Benchmark for C12H4O2S5 (P-1)

Volume. Calculations give 12.73 Å³/atom with r2SCAN+rVV10. In the lab it is 13.10 Å³/atom (100 K, diffraction).